DFT results

| compound | symmetry | case | theory | remark | highest phonon wavenumber at q = 0 (without LO–TO splitting) [1/cm] | measured |
|---|---|---|---|---|---|---|
| K2Ag2SeTe | P4mm | +2% biaxial strain in the (001) plane | PET-OMat-S (machine-learned potential) | without LO-TO splitting | 123 | - |
| SrFCl | P4/nmm, tetragonal | at the lattice parameters of BaFCl | PBEsol | without LO-TO splitting | 265 | - |
| SbGaAs2 | R3m | - | PBEsol | without LO-TO splitting | 268 | - |
| β-indium monoselenide | - | - | revPBE+D3(BJ) | without LO-TO splitting | 231 | highest zone-centre phonon = 227 cm⁻¹ (micro-Raman at room temperature) |
| cubic indium phosphide | F-43m, cubic | [001] axis strained by +2.4%, remaining dimensions unchanged | PBEsol | without LO-TO splitting | 289 | unstrained InP (zinc blende (B3), F-43m): highest zone-centre phonon = 306.9 cm⁻¹ (confocal micro-Raman) |
| cubic lanthanum aluminate | - | +1.5% [111] uniaxial strain | PBEsol | without LO-TO splitting | 675 | - |
| RuNbO4 (ruthenium niobium oxide) | Cmmm, orthorhombic | - | MACE-MPA-0 (machine-learned potential) | without LO-TO splitting | 608 | - |
| KAgPdBr4 (potassium silver palladium bromide) | Pmmm, orthorhombic | - | LDA | without LO-TO splitting | 271 | - |
| anti-NiAs-type niobium nitride | - | - | PET-OMAD-S (machine-learned potential) | without LO-TO splitting | 554 | - |
| BaCaTi2O6 | P4/mmm | - | PBEsol | without LO-TO splitting | 772 | - |
| ordered AlP0.75As0.25 | Cm, monoclinic | - | PBEsol | without LO-TO splitting | 430 | - |
| ScGa3Al2As6 (scandium gallium aluminum arsenide) | P3m1, trigonal | - | PET-MAD-S 1.6+D3(BJ) (machine-learned potential) | without LO-TO splitting | 378 | - |
| AuTlTe2 (gold thallium telluride) | I-4m2, tetragonal | -1.5% equibiaxial strain in (001) | MACE-MPA-0 (machine-learned potential) | without LO-TO splitting | 111 | - |
| GaAl2Sb3 (gallium aluminum antimonide) | P3m1, trigonal | pressure: 2 GPa | PBEsol | without LO-TO splitting | 335 | - |
| silver copper sulfide | Cmcm, orthorhombic | +1.5% equibiaxial strain in (001) | PET-OMat-S (machine-learned potential) | without LO-TO splitting | 305 | - |
| ordered In0.5Ga0.5N | P3m1, trigonal | - | GFN1-xTB (tight binding) | without LO-TO splitting | 466 | - |
| intermetallic CoNi3W8 | Pm-3m, cubic | - | SevenNet-0 (machine-learned potential) | without LO-TO splitting | 248 | - |
| VMoN2 (vanadium molybdenum nitride) | P-3m1, trigonal | - | PBEsol | without LO-TO splitting | 645 | - |
| Co2WTeO8 | P2, monoclinic | - | SevenNet-l3i5 (machine-learned potential) | without LO-TO splitting | 776 | - |
| Ge2SSe | - | sheet, +4% uniaxial strain along a shortest lattice vector, other dimensions held | LDA | without LO-TO splitting | 318 | - |
| ScBN2 | P3m1, trigonal | - | SevenNet-l3i5 (machine-learned potential) | without LO-TO splitting | 1101 | - |
| ScInAl2N4 (scandium indium aluminum nitride) | P3m1, trigonal | - | MACE-MPA-0+D3(BJ) (machine-learned potential) | without LO-TO splitting | 763 | - |
| InSbSe2Te | - | freestanding sheet | PBEsol | without LO-TO splitting | 194 | - |
| LiNbO3-type lithium tantalate | - | - | SevenNet-l3i5+D3(BJ) (machine-learned potential) | without LO-TO splitting | 907 | - |
| scandium niobate | Cmmm, orthorhombic | - | MACE-MPA-0 (machine-learned potential) | without LO-TO splitting | 745 | - |
| ScAsO4 | I-4 | - | CHGNet 0.3.0 (machine-learned potential) | without LO-TO splitting | 912 | - |
| intermetallic LaNdBi2 | R-3m, rhombohedral | - | PET-OMat-S (machine-learned potential) | without LO-TO splitting | 128 | - |
| titanium monoselenide | P63/mmc, hexagonal | -2.4% equibiaxial strain in (0001) | SevenNet-l3i5 (machine-learned potential) | without LO-TO splitting | 222 | - |
| Zn2AsBr | R3m, rhombohedral | - | MACE-MPA-0 (machine-learned potential) | without LO-TO splitting | 231 | - |
| LaYAlScO6 | R3, rhombohedral | - | MACE-MPA-0 (machine-learned potential) | without LO-TO splitting | 577 | - |
| HgZn2SeTe2 | P3m1, trigonal | -3.6% equibiaxial strain in (0001) | PET-OMat-S (machine-learned potential) | without LO-TO splitting | 207 | - |
| MoWO5 | I4mm | - | PET-OMat-S (machine-learned potential) | without LO-TO splitting | 936 | - |